Computed values

* TiGa [P4/nmm, No. 129]: PBEsol (remark: without LO-TO splitting) top zone-centre optical mode 236 cm⁻¹
* Mg3Zn4O7 [Cm, No. 8], Cm order with 48% unlike pairs: r²SCAN a-axis lattice constant 13.99 Å, b-axis length 3.231 Å, unit-cell parameter c 7.899 Å, D_calc 4.476 g/cc, mean nearest-neighbour distance 1.967 Å, lattice parameter β (conventional cell) 112.0 degrees
* ZrWC2 [Pmm2, No. 25]: r²SCAN heat of formation -0.10 eV atom⁻¹
* Ta6NbC7 [R-3m], at 3 GPa: r²SCAN relative change in volume ΔV/V0 -0.878 %
* YScGa2O6 [P-3m1, No. 164], +3% biaxial strain in the (10-10) plane: PBEsol me* 0.34 m_0
* hcp Mg [P6_3/mmc, No. 194]: PBE ρ0 × λ (∥ c) 9.040 10⁻¹⁶ Ω m²
* La2NiSnO6 [P2_1/c, No. 14], spins alternating (001) planes: vdW-DF-C09 calculated lowest direct bandgap 1.169 eV
* MoGeSi [I4mm, No. 107]: SCAN (remark: doubtful) DOS within ~0.2 eV of EF 0.076 states/eV per atom
* Al2SeS [P3m1, No. 156], P3m1 order with 33% unlike pairs: rSCAN calculated band gap 1.65 eV
* Pb2SSe [P-4m2, No. 115]: PBE calculated band gap 0.52 eV [measured: PbS0.5Se0.5 (alloy, Fm-3m): band gap 0.33 eV (300 K)]
* HfSe2, two-dimensional (2D) nanosheet, +0.5% biaxial strain in its plane: BLYP E_vac − E_VBM 6.15 eV
* InBSb2 [R3m, No. 160]: r²SCAN+D3(BJ) (remark: doubtful: it includes the strain energy of another functional's geometry) heat of formation 0.38 eV atom⁻¹
* Ge3Si3N8 [C2], -1.2% uniaxial strain along [001]: LDA a-axis lattice constant 9.281 Å, b-axis length 6.628 Å, unit-cell parameter c 6.465 Å, D_calc 4.807 g/cc, mean nearest-neighbour distance 1.752 Å, minimum first-shell distance around Si 1.722 Å
* ZrGe2SiO8 [Cmmm], +1.6% biaxial strain in the (001) plane, other dimensions held: revPBE E_strained − E_unstrained 5.543 meV atom⁻¹, direction-averaged in-plane stress σip (positive for tension) 5.079 GPa
* SnCdO2 [P4mm, No. 99]: MACE-MPA-0+D3(BJ) (machine-learned potential) heat of formation -1.16 eV atom⁻¹
* Pr3InN [Pm-3m, No. 221], +1.6% biaxial strain in the (001) plane: PET-OMat-S (machine-learned potential) volume 26.9 Å^3/atom [measured: unstrained Pr3InN (Pm-3m): volume 25.14 Å³/atom (diffraction)]